DFT results

## NbIrCoAl (space group F-43m)
DFT-HSE06 results
K0: 223 GPa

## rhombohedral ZnIn2SnO6 (space group No. 146), -1.2% uniaxial strain parallel to [0001]
DFT-HSE06 results
calculated direct band gap: 3.027 eV

## tetragonal CaAl2Se4 (space group No. 82)
DFT-HSE06 results
elastic constant C13: 20.40 GPa
elastic constant C33: 18.42 GPa
elastic constant C44: 17.75 GPa
isotropic Poisson ratio (VRH): 0.289
longitudinal wave velocity of the polycrystalline aggregate: 3.336 km/s
transverse acoustic velocity vT in polycrystalline form: 1.816 km/s

## tetragonal silicon disulfide
DFT-PBEsol results
remark: without LO-TO splitting
ω_max(Γ): 540 cm-1
experimental value: SiS2 (bulk chain structure of edge-sharing tetrahedra, Ibam): highest zone-centre phonon 630 cm⁻¹ (Raman)

## rhombohedral Y2SiSe (space group No. 166)
DFT-PBEsol results
remark: without LO-TO splitting
ω_max(Γ): 313 cm-1

## rhombohedral Au2CuIn2Sn (space group No. 160)
DFT-HSE06 results
calculated electronic band gap: 0.0 eV

## tetragonal Mg3VRh4 (space group No. 123)
HISS results
N(E) within ~0.2 eV of EF: 0.227 states/eV per atom

## trigonal Mg2SrS3 (space group No. 164)
MS0 results
orientationally averaged effective hole mass (harmonic average): 0.545 m0

## rhombohedral indium monosulfide (InS) (space group No. 166), shear strain of +4.5% between the [11-20] and [0001] directions
rVV10 results
lowest ω_opt(Γ) (< 0 if imaginary): 43.54 cm-1

## orthorhombic tin triphosphide (SnP3) (space group No. 25), at the lattice parameters of SnAs3
DFT-PBEsol results
average nearest-neighbour interatomic distance: 2.543 Å
average distance from the P site to the atoms in its nearest-neighbour shell: 2.770 Å

## rhombohedral Li2BaMg2Ge2 (space group No. 166)
DFT-HSE06 results
formation energy from the elements: -0.5 eV per atom

## hexagonal SrMgAl4 (space group No. 191), +2% uniaxial deformation along [11-20], cell otherwise fixed
rVV10 results
N(E) within ~0.2 eV of EF: 0.523 states/eV per atom

## cubic HfPtSi (space group No. 216)
PET-MAD-S 1.6 (machine-learned potential) results
remark: without LO-TO splitting
ω_max(Γ): 280 cm-1

## trigonal Ru2NiAl3 (space group No. 164)
vdW-DF3-opt2 results
N(E) within ~0.2 eV of EF: 0.238 states/eV per atom

## rhombohedral ordered Sn0.5Ge0.2Si0.3 (space group No. 160)
PET-OMAD-S (machine-learned potential) results
lowest ω_opt(Γ) (< 0 if imaginary): 26.66 cm-1

## RbGaGeCl6 (space group P312)
SCAN+rVV10 results
mean atomic volume: 29 A^3/atom